Calculated properties

Within AM05, V2SnGeH2 (space group Pmm2) is found to have an atomic volume of 11.4 Å³/atom.
C54 TiGe2 (space group Fddd) was studied in DFT (LDA), where its atomic volume equals 15.1 Å³/atom. Measurements on TiGe2 (Fddd) find a volume of 15.97 Å³/atom (diffraction).
Hf5CP3N (space group Cm) was studied in DFT (r2SCAN), where its atomic volume equals 15.7 Å³/atom.
TiCrN2 (space group P4/mmm) was studied in SevenNet-0 (machine-learned potential), where its atomic volume equals 9.3 Å³/atom.
Within DFT-PBEsol, Ge3C (space group P3m1) is found to have an atomic volume of 17.1 Å³/atom.
Ba2ZrSnO6 (space group P4/mmm) was studied in DFT (r2SCAN), where its atomic volume equals 14.5 Å³/atom.
Within PBEsol+D3(BJ), BiSbSeTe2 (space group C2/m) is found to have an atomic volume of 30.0 Å³/atom.
HfSnTe3S (space group Pm) was studied in PBE+D3(BJ), where its atomic volume equals 29.2 Å³/atom.